* InBAl2N4 (P3m1): PBEsol computed minimum vertical band gap 1.172 eV
* CO2 (Pa-3), at 1.5 GPa: rVV10 mean atomic volume 12.5 A^3/atom [experimental value: CO2 (Pa-3) at ambient pressure: volume = 14.82 Å³/atom (150 K, diffraction)]
* P8S9 (No. 166): HSE06+D3(BJ) computed minimum vertical band gap 0.687 eV
* KGaTe2 (No. 122): PBEsol mean atomic volume 35.1 A^3/atom